{"formula": "HfV2N", "sg": "Cmmm", "xc": "DFT-PBEsol", "near-Fermi-level density of states (DOS, window half-width ≈ 0.2 eV) [states/eV per atom]": 1.030, "Fermi velocity averaged over the Fermi surface [10⁵ m/s]": 2.090}
{"formula": "LiGaSe2", "sg": "P4/nmm", "case": "0% unlike-species pairs, Pccm ordering", "xc": "PET-OMat-S (machine-learned potential)", "remark": "doubtful: it includes the strain energy of another functional's geometry", "formation energy per atom [eV/atom]": -0.5}
{"formula": "MgPbSSe", "sg": "R3m", "case": "uniaxial strain ∥ [0001]: +2.4%", "xc": "PET-OMat-S (machine-learned potential)", "E_strain [meV per atom]": 3.181, "σ_uniaxial (tensile > 0) [GPa]": 1.825}
{"formula": "AgNaZnSiTe4", "sg": "I-4", "xc": "DFT-PBEsol", "Hill-averaged shear modulus G_H [GPa]": 8.55, "VRH Young's modulus [GPa]": 23.83, "elastic tensor component C11 [GPa]": 43.29, "elastic tensor component C12 [GPa]": 33.31, "elastic tensor component C13 [GPa]": 31.38}
{"formula": "Al2InAs3", "sg": "Cmc21", "case": "[001] axis strained by +1.5%, remaining dimensions unchanged", "xc": "sX-LDA", "calculated E_g (direct) [eV]": 1.448}
{"formula": "NiSi", "sg": "Pmmn", "case": "[100]–[001] shear strain: +1.2%", "xc": "LAK", "near-Fermi-level density of states (DOS, window half-width ≈ 0.2 eV) [states/eV per atom]": 0.253, "Fermi velocity averaged over the Fermi surface [10⁵ m/s]": 6.118}
{"formula": "Zr2TiSe3Te3", "sg": "P3m1", "xc": "DFT (r2SCAN)", "near-Fermi-level density of states (DOS, window half-width ≈ 0.2 eV) [states/eV per atom]": 0.246}
{"formula": "Mn3AuN", "sg": "P-4m2", "case": "-1.5% biaxial strain in the (110) plane", "xc": "MACE-MPA-0 (machine-learned potential)", "remark": "doubtful", "E_strain [meV per atom]": 4.616, "average in-plane normal stress (+ tensile, − compressive) [GPa]": -3.999}
{"formula": "hexagonal close-packed Al", "case": "[0001]–[11-20] shear strain: +5.4%", "xc": "HSEsol", "near-Fermi-level density of states (DOS, window half-width ≈ 0.2 eV) [states/eV per atom]": 0.357, "Fermi velocity averaged over the Fermi surface [10⁵ m/s]": 16.14}
{"formula": "Mn4CdGaC2", "sg": "P-6m2", "xc": "DFT (r2SCAN)", "near-Fermi-level density of states (DOS, window half-width ≈ 0.2 eV) [states/eV per atom]": 0.343, "DOS spin polarization near E_F [%]": -31.95, "maximum local spin moment [μB]": 2.834}
{"formula": "ZB InP", "case": "[001]–[110] shear strain: +2.25%", "experiment": "unstrained InP (F-43m): hole mass 0.64 m_e (density-of-states)", "xc": "PBEsol+D3", "directional harmonic mean hole mass ⟨1/m_h*⟩⁻¹ [m_e]": 0.129, "E_strain [meV per atom]": 1.708, "shearing stress (τ) [GPa]": 0.955}
{"formula": "CsSmO2", "sg": "R-3m", "xc": "hybrid DFT (HSE06)", "maximum local spin moment [μB]": 5.004}
{"formula": "TlSe-type InTe", "experiment": "band gap 0.4 eV (tetragonal TlSe-type, 77 K, scanning tunnelling spectroscopy)", "xc": "hybrid DFT (HSE06)", "calculated energy gap [eV]": 0.4}
{"formula": "Ni4AuIn", "sg": "C2/m", "case": "pressure: 2.5 GPa", "xc": "DFT (r2SCAN)", "mean atomic volume [Å³/atom]": 13}
{"formula": "FeAl4", "sg": "I4/m", "xc": "PBEsol+DMFT", "largest paramagnetic-state d-shell local moment at long times [μB]": 0.407, "largest instantaneous d-shell moment m_inst [μB]": 1.731, "quasiparticle mass enhancement factor m*/m_b": 1.304}
{"formula": "C26H16Te2", "sg": "P2/c", "xc": "r2SCAN+D3(BJ)", "avg. NN distance at the Te site (2 neighbors) [Å]": 2.083}